DFT results

At the GGA-PBEsol level, Au₄MnGa in No. 65 shows a V/N of 16.2 Å^3/atom.

At the AM05 level, AuZn₅ in No. 65 shows a D(E) averaged from about 0.2 eV below to about 0.2 eV above EF of 0.276 states/eV per atom.

According to r2SCAN meta-GGA, Y3Cu3AlIn2 in Amm2 (Amm2 order with 33% unlike pairs) has a V/N of 20.3 Å^3/atom.

At the AM05 level, PbZn₄S₃Se₂ in No. 44 (remark: doubtful: it includes the strain energy of another functional's geometry) shows a formation energy per atom of -0.58 eV/atom.

According to BLYP, cubic lanthanum gallate has a V/N of 12.5 Å^3/atom. Experiment gives LaGaO3 (Pnma) a volume of 11.74 Å³/atom (diffraction).

At the r2SCAN meta-GGA level, NbRu2Fe in P4/mmm shows a V/N of 14.6 Å^3/atom.

According to TASK, Cs4RbAuO2Te in P4/mmm has a me* of 1.01 m₀.

According to MS2, NaAu₃TiTe₄ in No. 215 has a V/N of 29.4 Å^3/atom.

According to SevenNet-0 (machine-learned potential), W₂CoB₂ in No. 127 has a formation energy per atom of -0.49 eV/atom.

According to r2SCAN meta-GGA, V₅TaSiC₃ in No. 156 has a ρ of 6.968 g/cc, an average nearest-neighbor distance of 2.145 Å, a unit-cell edge length a of 2.923 Å, a lattice constant c of 16.10 Å and an average distance from the V site to its first coordination shell of 2.343 Å.

According to HSE12s, GaAs₅ in No. 9 (at 4 GPa) has a calculated bandgap of 0.00 eV.

According to GGA-PBEsol, Rb2KNaCu2Sb2 in Pm (remark: doubtful: it relaxed to a cell whose proportions differ from the given one's by over 8%) has a hole conductivity effective mass (directional harmonic mean) of 0.550 m₀.